According to GGA-PBEsol, Cu2ZnZrSe4 in I-4 has a lowest optical phonon at the zone centre (negative if imaginary) of 49.21 cm⁻¹. According to rVV10, manganese disulfide (MnS2) in R-3m (under biaxial strain of +3.6% in the (0001) plane, other dimensions fixed) has a lowest optical phonon at the zone centre (negative if imaginary) of 236.4 cm⁻¹. According to HSE, Ca3Al2As4 in C2/c (biaxially strained by -2.4% in the (010) plane) (remark: without LO-TO splitting) has a highest zone-center phonon of 383 cm-1. According to r²SCAN, Fe2CuAl3 in P4/mmm (-0.75% uniaxial strain along [110]) has a density of states within about 0.2 eV of the Fermi level of 0.668 states/eV per atom, a largest spin moment on one atom of 0.051 μB, an energy relative to the unstrained cell of 0.704 meV/atom and a uniaxial stress, positive in tension of -2.363 GPa. At the SevenNet-0 (machine-learned potential) level, Bi2TaNbO8 in C2 shows a formation energy of -2.17 eV/atom. At the PET-MAD-S 1.6 (machine-learned potential) level, Rb2AcYTe3S in Pm shows a volume of 37.7 Å³/atom. At the LAK level, ordered Cd0.25Hg0.75Te in I-42m shows a volume of 37.9 Å³/atom. According to HSE, B6C in R-3m has a formation energy of -0.03 eV/atom. At the GGA-PBEsol level, MgCd2WN4 in I-42m shows a bulk modulus of 130 GPa. At the GAM level, ordered Cd0.4Zn0.6O in I-4m2 shows a formation energy of -1.13 eV/atom. According to BEEF-vdW, CdPbBr6 in R-3 (remark: without LO-TO splitting) has a highest zone-center phonon of 138 cm-1. At the SCAN0 level, Ga3AlAsSb3 in Pmm2 (+1.2% biaxial strain in the (100) plane) shows a computed band gap of 1.31 eV. At the optB88-vdW level, MgCu2SiTe4 in I-42m shows an elastic constant C33 of 62.03 GPa, an elastic constant C44 of 25.72 GPa, a Poisson's ratio (Hill average) of 0.336, a longitudinal speed of sound in a polycrystal of 3.943 km/s, a transverse speed of sound in a polycrystal of 1.958 km/s and an elastic Debye temperature of 213.7 K. At the r²SCAN level, Zn5CdTe6 in P31m shows a volume of 29.6 Å³/atom. According to r²SCAN, PbHg2ZnTe4 in R3m has a volume of 36.4 Å³/atom. At the HSE level, PbSiC in Cm shows a density of states within about 0.2 eV of the Fermi level of 0.291 states/eV per atom. According to r²SCAN, Au3VS2Te2 in Cmm2 has a volume of 27.3 Å³/atom. According to optB88-vdW, lithium aluminum selenide (LiAlSe2) in I4/mcm has an electron effective mass of 0.21 m_e. At the GGA-PBEsol level, MoIr5Al4 in P4/mmm shows a density of states within about 0.2 eV of the Fermi level of 0.316 states/eV per atom, a shear modulus (Hill average) of 135.0 GPa, a Young's modulus (Hill average) of 345.8 GPa, an elastic constant C11 of 474.5 GPa, an elastic constant C12 of 131.1 GPa and an elastic constant C13 of 211.2 GPa. At the HSE level, BiSc2AlN4 in Pmmm shows a computed band gap of 0.00 eV. At the revTPSS level, LiBeZrAu in F-43m shows a formation energy of -0.23 eV/atom. According to r²SCAN, CaRhCu4 in F-43m has a formation energy of -0.08 eV/atom. According to RPA@r2SCAN, MgCN2 in R-3m has a formation energy of -0.67 eV/atom. Experiment gives it a formation enthalpy of -60.3 kcal/mol, or -0.654 eV/atom (298 K). At the HSE level, Ca3MgAg2 in P4/mmm shows a density of states within about 0.2 eV of the Fermi level of 0.643 states/eV per atom. According to LDA, Ir4P4Te3S in R3 (biaxially strained by +3% in the (0001) plane) has a computed band gap of 0.76 eV. At the GGA-PBEsol level, Bi2VO5 in Cmc21 shows a density of states within about 0.4 eV of the Fermi level of 0.273 states/eV per atom, a spin polarisation near the Fermi level of 56.44 % and a largest spin moment on one atom of 0.682 μB. At the r2SCANh level, RbCd4P2As in R-3m shows a computed band gap of 0.72 eV. According to GGA-PBEsol, CsK2OCl in P4/mbm has an electron effective mass of 0.38 m_e. At the HSE level, Ir2CuZn in P4mm (uniaxial strain ε = -0.75% along [100]) (remark: without LO-TO splitting) shows a highest zone-center phonon of 223 cm-1. At the MS2 level, BaPtBiO6 in P312 (uniaxial strain ε = +0.5% along [11-20]) shows a density of states within about 0.2 eV of the Fermi level of 0.878 states/eV per atom. According to r²SCAN, zinc silicate (Zn2SiO4) in I-42m has a volume of 12.3 Å³/atom. In the lab, Zn2SiO4 (R-3) shows a volume of 12.52 Å³/atom (diffraction). At the r²SCAN level, V3Ti in Cmmm shows a volume of 14.2 Å³/atom.